DFT results

K₂PuCl₆ (space group C2/m), (0 0 1) facet, t_film = 12.0 Å by LDA+U → largest spin moment on one atom 3.983 μB
HgCoC₄N₄Se₄ (space group I-4) by r²SCAN → largest spin moment on one atom 2.479 μB
Rb₂MnI₆ (space group Fm-3m), (1 1 1) facet, t_film = 19.2 Å by r²SCAN+rVV10 → largest spin moment on one atom 3.861 μB
BaScIrO₆ (space group P312), (11-20) facet, t_film = 10.6 Å by HSE06 → largest spin moment on one atom 1.388 μB
chromium(III) oxide chloride (space group Pmmn), ultrathin sheet, 2-layer stack by r²SCAN+rVV10 → largest spin moment on one atom 2.910 μB
ZnVO₃ (space group Cmcm), (0 1 0) facet, t_film = 5.1 Å by r²SCAN → largest spin moment on one atom 0.754 μB
Rb2MnHgCl6 (space group R-3) by r²SCAN+rVV10 (remark: not the ground state) → largest spin moment on one atom 4.500 μB
Ti₄MnSe₈ (space group R-3m) by mBEEF → largest spin moment on one atom 4.392 μB
AuCrTe₂ (space group R-3m), (11-20) facet, t_film = 5.9 Å by HSE12s → largest spin moment on one atom 3.800 μB
chromium sesquiselenide (space group P-31c) by HSE06 → largest spin moment on one atom 3.119 μB; vs expt.: Cr2Se3 (R-3): ordered moment = 2.6 μB (for Cr, 6.5 K, quoted from the magnetic structure study of Adachi et al.)
CrBr2 (space group P42/mnm), (001) surface, 5.6 Å film by r²SCAN+rVV10 → largest spin moment on one atom 3.902 μB
double perovskite La₂NiRuO₆, (0 1 0) facet, t_film = 5.6 Å by HSE06 (remark: doubtful: the run may have ended in a false, metastable or unconverged electronic or spin state) → largest spin moment on one atom 1.658 μB
Np₂Rh₂In (space group P4/mbm), (1 0 0) facet, t_film = 3.7 Å by HISS (remark: doubtful: differences from other cells or methods may come from unequal k-meshes, smearings or other settings) → largest spin moment on one atom 3.664 μB
CrSeI (space group P2₁/m) by LDA → largest spin moment on one atom 3.400 μB
thiospinel Sc₂MnS₄ by MS0 (remark: not the ground state) → largest spin moment on one atom 4.416 μB; vs expt.: ordered moment = 5.27 μB (cubic spinel, single crystal, for Mn, 1.38 K, single-crystal neutron diffraction refinement)
KLaFe₂O₆ (space group P4/mmm), neutral antisite La on the K sublattice (La_K), cell size N_atoms = 40 by HISS → largest spin moment on one atom 3.844 μB